Calculated properties

[DFT-PBEsol] MoAs2 [No. 12], initial space group C2/m: bulk modulus = 156 GPa
[PET-OMat-S (machine-learned potential)] KInSe [No. 63]: polycrystalline shear modulus in the Voigt-Reuss-Hill approximation = 5.99 GPa, E_VRH = 16.56 GPa, polycrystalline Poisson's ratio ν (Hill average) = 0.383
[HSE06+D3] GaCl [No. 12], +2.4% shear deformation between [100] and [010]: calculated bandgap energy = 1.3 eV
[DFT-r2SCAN] ScIrGa2 [Cmcm], -1.5% uniaxial strain along [010]: maximum first-shell Ga–neighbour separation r_max = 3.221 Å, average strain perpendicular to the loading direction = 0.551 %
[MS2] Ta4GaSiN2 [No. 187], in the V4GaSiN2 lattice: D(E) averaged from about 0.2 eV below to about 0.2 eV above EF = 0.387 states/eV per atom
[DFT-PBEsol] CdHgO2 [No. 123]: volume per atom = 14 Å^3/atom; vs lab value: CdHgO2 (C2/m): volume 15.04 Å³/atom (diffraction)
[PET-MAD-S 1.6 (machine-learned potential)] NbRu7 [No. 42]: polycrystalline shear modulus in the Voigt-Reuss-Hill approximation = 110.1 GPa, E_VRH = 286.2 GPa, polycrystalline Poisson's ratio ν (Hill average) = 0.300, polycrystalline longitudinal sound velocity = 5.697 km s⁻¹, polycrystalline transverse sound velocity = 3.047 km s⁻¹, θD from elastic constants = 420.3 K
[MACE-MPA-0+D3(BJ) (machine-learned potential)] TiGeO4 [Pmc21]: volume per atom = 12 Å^3/atom
[DFT-PBEsol] CaS [R3m] (remark: without LO-TO splitting): highest-frequency Γ mode without LO–TO splitting = 291 cm⁻¹; vs lab value: CaS (Fm-3m): highest zone-centre phonon 229 cm⁻¹ (single crystal, infrared reflection)
[DFT-HSE06] Ba3Pd3Zn3CdSi2 [No. 8]: D(E) averaged from about 0.4 eV below to about 0.4 eV above EF = 0.427 states/eV per atom
[DFT-r2SCAN] Hf2TaCu [No. 123]: mass per unit volume = 13.48 g/cm3, mean distance to the closest neighbouring atom = 2.867 Å, lattice parameter a = 3.134 Å, cell length c = 7.544 Å, average distance from the Cu site to its 8 nearest neighbors = 2.822 Å
[DFT-r2SCAN] Sc2CuAgSn2S6 [Cm], +2% uniaxial strain along [100]: volume per atom = 22 Å^3/atom
[r2SCAN+SOC] Cd2GeSiAs2P2 [No. 5]: hole eff. mass (directional harmonic avg.) = 0.189 m0, excess enthalpy over a mechanical mixture of I-4 Cd2GeSiP4 and I-4 Cd2GeSiAs4 = 6.062 meV per atom
[DFT-r2SCAN] TiN [No. 187], in the MoN lattice: mean distance to the closest neighbouring atom = 2.179 Å, average distance from the Ti site to its 6 nearest neighbors = 2.179 Å
[r2SCAN+SOC] TaZnAl [P4/nmm]: D(E) averaged from about 0.2 eV below to about 0.2 eV above EF = 0.447 states/eV per atom
[MACE-MPA-0+D3(BJ) (machine-learned potential)] MgZnO2 [C2/m], -2% uniaxial strain along [010]: strain energy Es = 3.051 meV per atom, uniaxial stress (tension positive) = -5.093 GPa
[vdW-DF2] PdCuAl2 [No. 225]: softest optical mode frequency at q = 0 (negative if unstable) = 102.8 cm⁻¹
[HSEsol] KNaLiVTe4 [No. 82]: calculated bandgap energy = 1.2 eV
[HSE12s] SnGe3S2Se2 [No. 160] (remark: doubtful: it relaxed to a cell whose proportions differ from the given one's by over 8%): volume per atom = 23 Å^3/atom
[DFT-PBEsol] AgGeSb [F-43m]: mass per unit volume = 7.325 g/cm3, mean distance to the closest neighbouring atom = 2.813 Å, lattice parameter a = 6.496 Å, average distance from the Ge site to its 4 nearest neighbors = 2.813 Å
[DFT-HSE06] GaAlBiSb [No. 9]: calculated direct band gap = 0.432 eV
[PET-MAD-S 1.6 (machine-learned potential)] Ir5Pt [No. 65], (001) plane strained biaxially by +1%: volume per atom = 15 Å^3/atom
[HSE03+SOC] NbRuIrCo [No. 47]: calculated bandgap energy = 0.0 eV
[DFT-r2SCAN] Na4SiCN4 [No. 12]: average electronic part of the relative permittivity = 3.120, mean long-wavelength refractive index = 1.766
[DFT-HSE06] TaW3B4 [Pmm2]: D(E) averaged from about 0.2 eV below to about 0.2 eV above EF = 0.295 states/eV per atom
[DFT (LDA)] LiScSn2O6 [No. 146], +2.4% strain applied along the [0001] axis: softest optical mode frequency at q = 0 (negative if unstable) = 167.3 cm⁻¹
[DFT-r2SCAN] Ga3NPSb [P3m1]: softest optical mode frequency at q = 0 (negative if unstable) = 49.84 cm⁻¹
[DFT-PBEsol] RbKZn2P2 [No. 164] (remark: doubtful): ε(0) = 12
[DFT-PBEsol] TiAlB4 [P6/mmm], 1 + 1 superlattice: basal-plane ρλ = 11.76 10⁻¹⁶ Ω m², ρλ product along [001] = 9.000 10⁻¹⁶ Ω m², polycrystalline Poisson's ratio ν (Hill average) = 0.208, polycrystalline longitudinal sound velocity = 10.62 km s⁻¹, polycrystalline transverse sound velocity = 6.450 km s⁻¹, θD from elastic constants = 1042 K
[DFT-PBEsol] MnRe3Ga4Si4 [No. 107], +1.5% strain applied along the [110] axis: volume per atom = 13 Å^3/atom
[DFT-PBEsol] Ni2PtMn [No. 123]: D(E) averaged from about 0.2 eV below to about 0.2 eV above EF = 1.035 states/eV per atom, average band velocity magnitude at EF = 2.746 10⁵ m/s, spin polarization P close to the Fermi level = 17.60 %, polycrystalline shear modulus in the Voigt-Reuss-Hill approximation = 105.7 GPa, E_VRH = 272.6 GPa, stiffness matrix element C11 = 307.4 GPa
[PET-OMat-S (machine-learned potential)] BeZn3S4 [No. 215]: formation energy from the elements = -0.9 eV/atom